Q: What does r2SCAN+rVV10 give for Zr3Te2(001) [I4/mmm]?
A: The workfunction is 4.21 eV.

Q: What does r2SCAN give for K3TaO4 [Pnma]?
A: The volume is 17.9 Å³/atom.

Q: What does r2SCAN+rVV10 give for Sr3AlSb2P [Cmce]?
A: The bulk modulus B0 is 42 GPa.

Q: What does r2SCAN give for TiAl3-type HfGa3(213)?
A: The workfunction is 4.09 eV.

Task: estimate the a learned potential, on a structure that the potential relaxed and DFT didn't result for AlTi4N5 [R-3m].
Answer: equilibrium volume V0 from ML force field relaxation only (no DFT relaxation) 9.18 Å³/atom, energy of formation ΔEf from a machine-learned interatomic potential at the geometry optimized with that potential rather than DFT -1.684 eV/atom and MLIP energy above competing phases (MLIP-relaxed structure, no DFT relaxation) 78 meV/atom

Task: estimate the r2SCAN result for ordered IrGa0.5Al0.5 [Fm-3m].
Answer: mass density 14.67 g/cm³, E_compound − E_competing phases 16 meV/atom, atomisation energy per atom 5.89 eV/atom and electronic DOS g(EF) 0.24 per eV per atom

Q: What does r2SCAN+rVV10 give for KB5C [P4mm]?
A: The E_f is -0.20 eV/atom.

Q: What does py-sc-fermi, on r2SCAN's energies with HSE06's band edges give for B8 barium monoxide (put: acceptor, on: cation, density: 19, kelvin: 700, level: hse06-edges)?
A: The log₁₀(p/cm⁻³) at 700 K is 17.3 and the EF − E_VBM (T = 700 K) is 0.46 eV.

Q: What does r2SCAN give for LiCuAl2(110) [Fm-3m]?
A: The E_surf is 0.71 J/m2.

Q: What does r2SCAN+rVV10 give for CsTaAs2 [C2/c]?
A: The mass density is 5.37 g/cm³, the E_compound − E_competing phases is 256 meV/atom and the atomisation energy per atom is 4.19 eV/atom.

Task: estimate the r2SCAN result for Co7Ge2 [P-3m1].
Answer: bulk modulus B0 191 GPa

Q: What does HSE06 give for Ra2Ba2O(O2)3 [Pmma]?
A: The calculated electronic band gap is 3.33 eV.

Task: estimate the r2SCAN+rVV10 result for barium borate (BaB2O4) [C2/c].
Answer: mass density 3.84 g/cm³, E_compound − E_competing phases 38 meV/atom and atomisation energy per atom 6.66 eV/atom
Experiment gives BaB2O4 (R3c) a density of 3.74 g/cm³.

Task: estimate the r2SCAN+U result for MnScAlO4 [Pnma].
Answer: maximum local magnetic moment 4.24 μ_B, magnetisation μ0M 0.00 T and E(lowest non-FM order) − E(FM) -15 meV per magnetic atom

Q: What does HSE06 give for AgAlTeSe [I212121]?
A: The calculated electronic band gap is 2.07 eV.

Task: estimate the r2SCAN+U result for NaMnFeO4 [P-1].
Answer: mass density 3.98 g/cm³

Q: What does r2SCAN give for Nb3IrAl2 [P6/mmm]?
A: The mass density is 8.83 g/cm³, the E_compound − E_competing phases is 155 meV/atom, the atomisation energy per atom is 6.04 eV/atom and the electronic DOS g(EF) is 0.40 per eV per atom.

Task: estimate the r2SCAN result for ScIr3Ga2(010) [Cmmm].
Answer: E_surf 1.88 J/m2

Task: estimate the HSE06 result for AgMgAlTe3 [C2221].
Answer: calculated Eg (direct) 2.42 eV

Q: What does r2SCAN give for Ta2MoC3 [I4/mmm]?
A: The E_f is -0.42 eV/atom.

Task: estimate the HSE06 result for titania (TiO2) [I4/mmm].
Answer: volume 11.8 Å³/atom
Measurements on TiO2 (P42/mnm) find a volume of 10.40 Å³/atom (diffraction).

Q: What does r2SCAN+rVV10 give for CrVO4-type thallium(III) phosphate(011)?
A: The ionization potential (IP) is 8.15 eV.

Q: What does r2SCAN give for Ca5Mg4N6 [P21/c]?
A: The magnetic moment per atom is 0.00 μB/atom.

Task: estimate the r2SCAN+rVV10 result for Zr15Ag2Hg2Sb(11-23) [R-3c].
Answer: E_surf 2.07 J/m2